crystal  symmetry  case  theory  remark  result  measured
Co6 Fe1  C2/m  -  r²SCAN+rVV10  -  maximum local moment m_max 2.95 Bohr magnetons; volume magnetization μ_0M 2.17 T; magnitude of the spin polarisation of the Fermi-level density of states 69 %; energy change from FM to the most stable non-FM ordering 176 meV per magnetic atom  -
Cd4 S1 Se3  Pmn2₁  temperature: 300  Boltzmann equation in PBEsol  -  directionally averaged lattice thermal conductivity κ_l at 300 K from the phonon BTE with PBEsol force constants 6.21 W/(m·K); lattice thermal conductivity along the least conductive direction at 300 K (BTE, PBEsol) 5.67 W/(m·K); ratio of κ_ph in the most conductive direction to that in the least conductive (300 K, Boltzmann equation, PBEsol) 1.20; average fractional linewidth Γ/ω at T = 300 K from the phonon BTE with PBEsol force constants 2.70 %; ratio of off-diagonal to total phonon thermal conductivity at 300 K in a PBEsol BTE calculation 2.00 %  -
Os2TaAl  Fm-3m  -  r2SCAN meta-GGA  -  bulk elastic modulus 291 GPa  -
orthorhombic CaVO3  Pnma  -  r2SCAN meta-GGA  the magnetic order is undecided  magnetization M 0.2 μB per atom  -
In1 K1 Te2  I4/mcm  -  G0W0@r²SCAN  -  N_v*K* (holes, G_0W_0) 3.1; hole mass m_h at the G_0W_0 level (min. over directions) 1.04 mₑ; G0W0 hole effective mass along the heaviest direction 1.04 mₑ; assured Fermi surface complexity factor for holes from G0W0 3.1; assured hole density-of-states effective mass (G0W0) 2.23 mₑ  -
B4 Na3 O12 Y3(10-10) surface  P6₃mc  -  r²SCAN+rVV10  -  ionisation energy 5.4 eV  -
PbHgSe  Cmme  wavelength: 555, thickness: 200  r²SCAN, from the optical spectrum  -  conduction-electron plasma energy 3.21 eV  -
TmGaO3  P63cm  (21-30) surface  r2SCAN meta-GGA  -  E_surf 1.2 J/m²  -
Cu1 F1 O3 P1  P-1  -  r²SCAN+U  -  mass density 3.36 g/cc; decomposition energy ΔE_d (compound minus competing phases) -15 meV/atom  -
Co7 Mn1  Fm-3m  -  r2SCAN meta-GGA  -  magnetization M 2.0 μB per atom  -
m-Li₂ZrO₃  -  -  PBE0, of the electrons alone, at long wavelengths  -  optical anisotropy Δn 0.125; index of refraction 1.915  -
SrDy2O4  Fd-3m  (211) surface  r2SCAN meta-GGA  may be polar  E_surf 1.4 J/m²  -
orthorhombic SiAs₂  Pbam  -  DD-RSH-CAM with spin-orbit coupling  -  theoretical smallest vertical gap relative to the band gap E_g, both from DD-RSH-CAM 0.13 eV  -
Mn2Pd6Cu  P42/mnm  -  r²SCAN+rVV10, for the best-conducting or the mean polarisation  -  energy ħω_pl of the lowest plasma resonance (highest-conductivity or mean polarisation) 8.07 eV  -
geikielite (MgTiO3)  R-3  -  r²SCAN+rVV10  -  bulk elastic modulus 183 GPa  bulk modulus = 161 GPa (single crystal, high-pressure single-crystal X-ray diffraction)
O1 Sc5(10-1) surface  C2/c  -  r2SCAN meta-GGA  -  E_surf 1.2 J/m²  -
Ba2 Fe1 O4  P2₁/c  -  r²SCAN with the gap of HSE06, with independent particles  -  extinction coefficient k of the film at 365 nm 0.13; 365 nm refractive index (RI) of the film 2.27  -
B1 Na3 P2  P2₁/c  compare: mixture  PBEsol against the same mixture relaxed again  -  PBEsol decomposition energy ΔE_decomp (compound minus competing-phase mixture) 80 meV/atom  -
Cd1 Cu2 S1 Sn1 Te3  Cm  temperature: 300, mass of: Te, mass: 32.1  Boltzmann equation in r²SCAN+rVV10, with Te's mass set to 32.1  -  r2SCAN Boltzmann-transport lattice thermal conductivity κ_lat at 300 K, averaged over x, y and z, with the mass of one element artificially changed 5.44 W/(m·K); lattice thermal conductivity along the most conductive direction at 300 K (BTE, r2SCAN, atomic mass of one element changed) 5.95 W/(m·K); lowest directional κ_L at 300 K (r2SCAN, phonon BTE, mass of one element altered) 4.80 W/(m·K); ratio of κ_ph along the most conductive direction to that along the least conductive at 300 K with one element assigned a different mass (Boltzmann transport, r²SCAN meta-GGA) 1.24; mean phonon thermal conductivity of the isotopically pure crystal at 300 K from the Boltzmann transport equation in r2SCAN, with the mass of one element altered 5.53 W/(m·K); mean phonon Γ/ω at 300 K (r2SCAN BTE, atomic mass of one species altered) 1.70 %  -
Mg2 O8 V3  C2/m  -  r²SCAN+U  -  bulk elastic modulus 148 GPa  -
Mn3 N1 Si1  I4/mcm  -  r2SCAN meta-GGA  -  bulk elastic modulus 105 GPa  -
Sc4Ti3O12  P-1  -  HSE06 hybrid DFT  -  theoretical lowest direct bandgap 4.53 eV  -
Bi4 S1 Te5  Cm  -  HSE06+D3  without spin-orbit coupling  theoretical band gap E_g 0.6 eV  -
Cu4 Hf1 Te4  I-42m  -  r²SCAN+rVV10  -  E_form -0.3 eV per atom  -